Computed values

When Zn substituting for Cu (next to 8 Cu) in beta1-Cu3Al in Fm-3m (1 in 24) is calculated with r2SCAN+SOC (remark: doubtful: the k-mesh, or the interpolation on it, may be too coarse), the density of states N(E) averaged over approximately E_F ± 0.4 eV is 0.263 states/eV per atom. When a neutral Y vacancy defect (next to 3 As, 1 S and 2 Te) in Y6As3TeS2 in C2/m, #12 (36-atom cell) is calculated with r2SCAN, the density of states N(E) averaged over approximately E_F ± 0.4 eV is 0.275 states/eV per atom. We ran r2SCAN on D019 trinickel aluminide and found that its density of states N(E) averaged over approximately E_F ± 0.4 eV is 0.740 states/eV per atom, its spin polarization near the Fermi level is -43.88 % and its maximum site-projected spin moment is 0.289 μ_B. Experiment gives Ni3Al (cubic Cu3Au type (L1_2), Pm-3m) an ordered moment of 0.075 μB (for Ni, magnetisation). When F substituting for O in Sc3ZnO in Pm-3m (1 in 7) is calculated with r2SCAN, the density of states N(E) averaged over approximately E_F ± 0.4 eV is 0.466 states/eV per atom. When a neutral Ti vacancy defect (12-fold site) in Ti6BP2 in P-62m, #189 (27-atom cell) is calculated with HSE06, the density of states N(E) averaged over approximately E_F ± 0.4 eV is 0.429 states/eV per atom. When a Cl-on-Se substitution (site 1 of 5) in Hf2Pt3Se5Te5 in Cm, #8 (1 in 10) is calculated with TM, the density of states N(E) averaged over approximately E_F ± 0.4 eV is 0.235 states/eV per atom. We ran HSE06 on a neutral Cu vacancy defect (site 3 of 5) in Pt2NiAgCu8 in P2/m, #10 (24-atom cell) and found that its density of states N(E) averaged over approximately E_F ± 0.4 eV is 0.285 states/eV per atom. When a neutral Co vacancy defect in Sc5Co2As in Fmmm, #69 (32-atom cell) is calculated with HSE06, the density of states N(E) averaged over approximately E_F ± 0.4 eV is 0.629 states/eV per atom. When a neutral Sn antisite on the Ge site (next to 3 Si and 1 Sn) in Sn2Si4C3Ge3 in P1, #1 (24-atom cell) is calculated with LDA, the density of states N(E) averaged over approximately E_F ± 0.4 eV is 0.190 states/eV per atom. We ran r2SCAN-L on a Sb-on-P substitution (5-fold site) in La2Ir4CuP3 in P-4m2, #115 (1 in 9) and found that its density of states N(E) averaged over approximately E_F ± 0.4 eV is 0.446 states/eV per atom. When a neutral Zn vacancy defect in Sc4IrCu2Zn in R-3m, #166 (32-atom cell) is calculated with r2SCAN, the density of states N(E) averaged over approximately E_F ± 0.4 eV is 0.654 states/eV per atom. We ran HSE06 on a Ti-on-Ir substitution (site 1 of 2) in NbIr in Pmma, #51 (1 in 12) (remark: doubtful: the average over energy may be far from the value at the Fermi level itself, and can even change the other way) and found that its density of states N(E) averaged over approximately E_F ± 0.4 eV is 0.660 states/eV per atom. We ran r2SCAN on a neutral N vacancy defect (site 3 of 3) in HfZr2N3 in P-6m2, #187 (48-atom cell) and found that its density of states N(E) averaged over approximately E_F ± 0.4 eV is 0.271 states/eV per atom. We ran r2SCAN+rVV10 on NiAu2Zn in P4/mmm, #123 (remark: doubtful) and found that its density of states N(E) averaged over approximately E_F ± 0.4 eV is 0.416 states/eV per atom. When SrRhCoO6 in P312, #149 is calculated with TM, the density of states N(E) averaged over approximately E_F ± 0.4 eV is 0.522 states/eV per atom, the spin polarization near the Fermi level is -38.11 % and the maximum site-projected spin moment is 1.078 μ_B. When TaPd9Sb2 in P4/mmm, #123 is calculated with r2SCAN, the density of states N(E) averaged over approximately E_F ± 0.4 eV is 0.492 states/eV per atom.